r2SCAN+D3(BJ)+SOC gives TiMoN2 [P-6m2] a formation energy of -1.2 eV/atom.
HSE06@PBE gives NaLiMg2F6 [Amm2] ((100) biaxial strain, ε∥ = +2%, ε⊥ = 0) a calculated smallest direct gap of 9.152 eV.
optB88-vdW gives a two-dimensional (2D) nanosheet of zirconium ditelluride a work function of 5.0 eV.
GGA-PBEsol predicts that BST50 [R3m] has a volume of 12 Å³/atom.
GGA-PBE predicts that Pb2Zn5STe6 [R3m] has a volume of 32 Å³/atom.
SevenNet-l3i5 (machine-learned potential) predicts that Mg2SSe [P-4m2] (+0.8% uniaxial strain along [001]) has a volume of 25 Å³/atom.
PBE+D3 gives a two-dimensional (2D) nanosheet of MgPbO2 (in-plane strain: -3%, biaxial) (remark: doubtful) an ionization potential of 3.5 eV.
GGA-PBEsol gives PZT 50/50 [I4mm] ((001) biaxial strain, ε = +2%) a lattice constant a of 5.774 Å, a lattice constant c of 8.127 Å, a density of 7.960 g/cm³, a mean distance to the nearest neighbour of 2.064 Å, a shortest distance from Zr to its first shell of neighbours of 1.942 Å and a longest distance from Zr to its first shell of neighbours of 2.256 Å.
r2SCAN meta-GGA gives Cd3Se2Te [Cmc21] (ε_[100] = -1.2%, uniaxial) a lowest optical phonon at the zone centre (negative if imaginary) of 31.42 cm⁻¹.
optB88-vdW predicts that Nb5C6 [P63/mcm] (constrained to the Nb5N6 lattice) has a density of states within about 0.4 eV of the Fermi level of 0.387 states/eV per atom.
PET-MAD-S 1.6 (machine-learned potential) gives sodium tetrachloroindate [R-3m] a volume of 24 Å³/atom.
r2SCANh predicts that NaInClI [R3m] (at a pressure of 2 GPa) has a calculated smallest direct gap of 3.457 eV.
SevenNet-0 (machine-learned potential) gives Hf3Zr2N5 [C2/m] a lowest optical phonon at the zone centre (negative if imaginary) of 92.77 cm⁻¹.
r2SCAN meta-GGA predicts that Pb2BiNbO6 [P4/mmm] has a volume of 15 Å³/atom.
PET-OMat-S (machine-learned potential) gives scandium mononitride [Fm-3m] (at a pressure of 16 GPa) a volume of 11 Å³/atom. As measured, ScN (Fm-3m) at ambient pressure has a volume of 10.94 Å³/atom (diffraction).
GGA-PBEsol predicts that GaScAl2O6 [R3] ((0001) biaxial strain, ε = -0.75%) has a hole mass (harmonic mean over directions) of 1.639 m_e, an energy relative to the unstrained cell of 1.801 meV/atom and a mean in-plane stress, positive in tension of -3.615 GPa.
GGA-PBEsol predicts that Hf3Ta3C4 [P3m1] has a volume of 14 Å³/atom.
PET-OMAD-S (machine-learned potential) gives AlGa5P6 [Cm] ((100) biaxial strain, ε = +2%) an energy relative to the unstrained cell of 8.618 meV/atom and a mean in-plane stress, positive in tension of 3.333 GPa.
PBE+U predicts that Cs3MgNi2F9 [P63/mmc] has a magnetic moment of 0.3 μB/atom.
r2SCAN meta-GGA predicts that SrAu2 [P6/mmm] has a volume of 25 Å³/atom. Experimentally, SrAu2 (Imma) has a volume of 24.15 Å³/atom (diffraction).
GGA-PBE gives tantalum monocarbide [P63/mmc] (initial structure: wurtzite) a formation energy of -0.5 eV/atom. Experiment gives TaC (Fm-3m) a formation enthalpy of -144.1 kJ/mol, or -0.7467 eV/atom (compiled thermochemical value).
PET-OMat-S (machine-learned potential) gives CoNiGeSi [P21] (+2.4% uniaxial strain along [100], other dimensions held) an energy relative to the unstrained cell of 4.943 meV/atom and a uniaxial stress, positive in tension of 5.258 GPa.
GGA-PBE gives Pb3Si5 [Pmm2] ((001) biaxial strain, ε = +2%) a calculated band gap of 0.0 eV.
PBE0@PBE gives W2MoO9 [Cmmm] a calculated smallest direct gap of 3.159 eV.